Q: What does PET-OMat-S (machine-learned potential) give for Zn2AsI [R3m, rhombohedral] (remark: doubtful: it relaxed to a cell whose proportions differ from the given one's by over 8%; without LO-TO splitting)?
A: The ω_max(Γ) is 253 cm-1.

Task: estimate the PW91 result for a sheet of MoTiS4.
Answer: density of states N(E) averaged over approximately E_F ± 0.2 eV 0.541 states/eV per atom

Task: estimate the r2SCAN+D3(BJ) result for CdHgSTe [P3m1, trigonal] (+2.4% uniaxial strain parallel to [0001]).
Answer: V/N 30 Å³/atom

Task: estimate the PBEsol result for EuVSe4 [I4_1/amd, tetragonal] (remark: doubtful).
Answer: density of states N(E) averaged over approximately E_F ± 0.4 eV 0.837 states/eV per atom and spin polarization near the Fermi level 81.52 %

Task: estimate the PBEsol result for ε-TaN [P-62m, hexagonal] (-0.75% equibiaxial strain in (10-10)).
Answer: density of states N(E) averaged over approximately E_F ± 0.2 eV 0.095 states/eV per atom, strain-induced change in total energy 2.638 meV per atom and direction-averaged in-plane stress σ_ip (positive for tension) -5.111 GPa

Task: estimate the LDA result for SnWO5 [Cm] (remark: doubtful: it includes the strain energy of another functional's geometry).
Answer: heat of formation -2.2 eV/atom

Q: What does PBE give for InAl2GaO6 [Cm, monoclinic]?
A: The a-axis length is 12.63 Å, the lattice constant b is 3.111 Å, the cell parameter along the c axis is 5.890 Å, the density ρ is 4.912 g/cm3, the nearest-neighbor distance averaged over all atoms is 1.840 Å and the angle between the a and c axes of the conventional cell is 102.4 °.

Experiment gives unstrained GaP (F-43m) an electron mass of 0.254 m_e.
Q: What does r2SCAN give for wurtzite GaP [P6_3mc, hexagonal] (+1.5% equibiaxial strain in (0001))?
A: The electron effective mass is 0.18 m_e.

Task: estimate the MACE-MPA-0 (machine-learned potential) result for Cs2LiBiBr6 [Fm-3m, cubic] (+1% uniaxial strain parallel to [111]).
Answer: V/N 37 Å³/atom

Q: What does SevenNet-0 (machine-learned potential) give for NbSi5C6 [P3m1]?
A: The heat of formation is -0.2 eV/atom.

Task: estimate the PET-OMat-S (machine-learned potential) result for Mg2ZnN2 [I4/mmm, tetragonal].
Answer: single-crystal elastic constant C44 35.29 GPa

In the lab, WSe2 (P63/mmc) shows a Young's modulus of 258.6 GPa (monolayer).
Task: estimate the rVV10 result for WSe2 [P63/mmc] (on the lattice of WS2).
Answer: Hill shear modulus 68.47 GPa, E_VRH 171.2 GPa, single-crystal elastic constant C11 265.1 GPa, single-crystal elastic constant C12 65.22 GPa and single-crystal elastic constant C13 54.63 GPa

Task: estimate the LDA result for SrMgNb2O6 [P4/mmm, tetragonal].
Answer: theoretical band gap E_g 0.0 eV

Task: estimate the PBE+D3(BJ) result for spinel CdIn2O4 [Fd-3m, cubic] (-0.75% equibiaxial strain in (001)).
Answer: theoretical minimum direct energy gap 1.164 eV

Experiment gives TiSi2 (Fddd) a = 4.8, b = 8.27, c = 8.55 Å (quoted from Rosenkranz and Frommeyer, on the paper's own axes). Experiment gives TiSi2 (Fddd) at ambient pressure a density of 4.07 g/cm³.
Q: What does PBEsol give for C54-TiSi2 (at p = 12 GPa)?
A: The a-axis length is 4.646 Å, the lattice constant b is 7.956 Å, the cell parameter along the c axis is 8.356 Å, the density ρ is 4.474 g/cm3, the nearest-neighbor distance averaged over all atoms is 2.475 Å and the minimum first-shell coordination distance d_min of Si is 2.469 Å.

Task: estimate the LDA result for PtS2 [P-3m1, trigonal].
Answer: lowest Γ-point phonon frequency excluding acoustic modes (imaginary reported as negative) 294.4 cm-1